## trigonal Mo3TiSi2C6 (P3m1, No. 156)
HSE06 results
calculated band-gap energy: 0.00 eV

## trigonal Co2Ag2In3Sb3 (P3m1, No. 156)
r2SCAN results
average volume per atom: 21.3 Å^3/atom

## tetragonal Ti6Ta (I4/mmm, No. 139)
PBEsol results
electronic DOS in a window of about ±0.2 eV centered on the Fermi energy: 1.982 states/eV per atom
isotropic shear modulus μ (Hill approximation): 25.95 GPa
modulus of elasticity (Hill average): 72.65 GPa
stiffness matrix element C11: 134.7 GPa
stiffness matrix element C12: 112.5 GPa
stiffness matrix element C13: 110.3 GPa

## orthorhombic Pb2Sn2SeTe3 (Cmmm, No. 65), external pressure of 3 GPa
HSE03 results
calculated band-gap energy: 0.00 eV

## SO2 (Aea2), -0.8% uniaxial strain along [100]
r2SCAN+D3(BJ) results
calculated band-gap energy: 2.88 eV

## hexagonal HgTe (P6422, No. 181)
vdW-DF2 results
average volume per atom: 37.1 Å^3/atom
experiment: HgTe (F-43m): volume = 34.01 Å³/atom (diffraction)

## monoclinic NbGdO4 (C2/c, No. 15)
r2SCAN results
remark: doubtful
conduction-band effective mass: 1.24 m0

## tetragonal SiTe3 (P4/mmm, No. 123)
SCAN+rVV10 results
remark: doubtful
electronic DOS in a window of about ±0.2 eV centered on the Fermi energy: 0.468 states/eV per atom
Fermi velocity averaged over the Fermi surface: 9.784 10⁵ m/s

## Magnéli phase W10O29, +3.6% shear, axes [001] and [010]
optB88-vdW results
electronic DOS in a window of about ±0.4 eV centered on the Fermi energy: 0.109 states/eV per atom

## SrBi2O6 (P-31m), at 5 GPa
MS-PBEl results
conduction-band effective mass: 0.41 m0

## monoclinic BiGa2O5 (C2/c, No. 15)
MACE-MPA-0 (machine-learned potential) results
enthalpy of formation: -1.59 eV per atom

## TaPt6Sn (P4/mmm)
optB88-vdW results
average volume per atom: 16.5 Å^3/atom

## orthorhombic FeTl2Se2 (Ibam, No. 72)
r2SCAN results
remark: not the ground state; doubtful
directionally averaged hole effective mass (harmonic mean): 0.768 m0

## Sc2Ag5 (I4/mmm)
MACE-MPA-0 (machine-learned potential) results
isotropic shear modulus μ (Hill approximation): 22.39 GPa
modulus of elasticity (Hill average): 60.54 GPa
stiffness matrix element C11: 80.58 GPa
stiffness matrix element C12: 72.66 GPa
stiffness matrix element C13: 59.04 GPa
stiffness matrix element C33: 75.59 GPa

## monoclinic Co16FeMn (C2/m, No. 12)
r2SCAN results
net magnetic moment μ: 1.98 μB per atom

## tetragonal C (I4/mmm, No. 139)
HSE06+D3(BJ) results
remark: doubtful: the cell is unstable against strain in DFT
stiffness matrix element C11: 122.9 GPa
stiffness matrix element C12: 457.8 GPa
stiffness matrix element C13: -20.53 GPa
stiffness matrix element C33: 85.89 GPa
stiffness matrix element C44: -7.13 GPa